Calculations on tetragonal AuV8 in I4/mmm with HSE12 yield a mean atomic volume of 13 Å^3/atom. Calculations on L12 Fe3Ge (biaxial ε∥ = -0.8%, (001) plane) with mBEEF yield a mean atomic volume of 12 Å^3/atom. Experimentally, unstrained Fe3Ge (P63/mmc) has a volume of 12.21 Å³/atom (diffraction). With PET-OMAD-S (machine-learned potential), we obtain for orthorhombic Ga3AsN2 in Cmc21 a mean atomic volume of 14 Å^3/atom. With GGA-PBEsol, we obtain for Al3B2As5 in R3m a mean atomic volume of 19 Å^3/atom. Calculations on Mg2Hg4Se3S3 in P1 with WC yield a mean atomic volume of 26 Å^3/atom. With AM05, we obtain for CaLa2Te3 in P-3m1 a mean atomic volume of 33 Å^3/atom. With r²SCAN, we obtain for tetragonal PbZr2HfO8 in I-42m (P = 2.5 GPa) a mean atomic volume of 12 Å^3/atom. Calculations on orthorhombic NbTaZr2Ge2 in Immm with GGA-PBEsol yield a mean atomic volume of 18 Å^3/atom. With r²SCAN, we obtain for B3 BeTe a mean atomic volume of 23 Å^3/atom. Calculations on rhombohedral ZnNaSeH in R-3m (biaxial ε∥ = +1.5%, (11-20) plane) with GGA-PBEsol yield a mean atomic volume of 18 Å^3/atom. With r2SCAN+D3(BJ), we obtain for monoclinic LiO8 in Cm (P = 3 GPa) a mean atomic volume of 9 Å^3/atom. Calculations on tetragonal WZn2CaAs4 in I-42m with rev-vdW-DF2 yield a mean atomic volume of 26 Å^3/atom. With r²SCAN, we obtain for In3TiAl2Sb6 in Pmm2 (remark: doubtful: the cell isn't fully relaxed) a mean atomic volume of 33 Å^3/atom. Calculations on monoclinic Rh6Os3Nb2Ta in C2/m with GGA-PBEsol yield a mean atomic volume of 14 Å^3/atom. Calculations on cubic Ag3SbO4 in P-43n (+2% [110] uniaxial strain) with HSE yield a mean atomic volume of 16 Å^3/atom. Calculations on trigonal ReTaS3Se in P3m1 with HSE06+D3(BJ) yield a mean atomic volume of 18 Å^3/atom. With GGA-PBEsol, we obtain for tetragonal PbSnIn2 in I-4m2 (-2% [010] uniaxial strain) a mean atomic volume of 27 Å^3/atom. With GFN1-xTB (tight binding), we obtain for trigonal Al3GaIn2P6 in P31m a mean atomic volume of 23 Å^3/atom. With HSE12s, we obtain for rhombohedral ordered Ba0.5Sr0.5F in R-3m (biaxial ε∥ = -1.5%, (0001) plane) a mean atomic volume of 28 Å^3/atom. Calculations on orthorhombic HfSc2N3 in Immm with rev-vdW-DF2 yield a mean atomic volume of 11 Å^3/atom. Calculations on orthorhombic CsH2SI in Pmma with HSE (remark: doubtful: it relaxed to a cell whose proportions differ from the given one's by over 8%) yield a mean atomic volume of 38 Å^3/atom. With r2SCAN+D3(BJ), we obtain for monoclinic LiSeO3F in C2/m a mean atomic volume of 13 Å^3/atom. With GGA-PBEsol, we obtain for rhombohedral PdLa2Te in R-3m a mean atomic volume of 30 Å^3/atom. Calculations on cubic InPd3 in Pm-3m (biaxial ε∥ = -1.5%, (111) plane) with r2SCAN+SOC yield a mean atomic volume of 16 Å^3/atom. Calculations on tetragonal BiBa4Te2I in I4/mmm with PET-OMAD-S (machine-learned potential) yield a mean atomic volume of 43 Å^3/atom. Calculations on Fe3Al in Fm-3m (-1% biaxial strain in the (001) plane) with r²SCAN yield a mean atomic volume of 12 Å^3/atom. Calculations on rhombohedral Sn4NiCo in R-3m with HSE yield a mean atomic volume of 19 Å^3/atom. With GGA-PBEsol, we obtain for monoclinic Cd2Mg2STe3 in Cm a mean atomic volume of 31 Å^3/atom. Calculations on wurtzite InP with PET-OMAD-S (machine-learned potential) yield a mean atomic volume of 25 Å^3/atom. Experiment gives InP (F-43m) a volume of 25.41 Å³/atom (diffraction). Calculations on Mg2ZnS3 in P-3m1 with r²SCAN yield a mean atomic volume of 17 Å^3/atom. Calculations on beta-SbO2 in C2/c with BEEF-vdW yield a mean atomic volume of 13 Å^3/atom. In experiments on it, the volume is 12.66 Å³/atom (diffraction). With r2SCAN+rVV10, we obtain for theta-Al2O3 a mean atomic volume of 9 Å^3/atom. As measured, it has a volume of 9.37 Å³/atom (diffraction).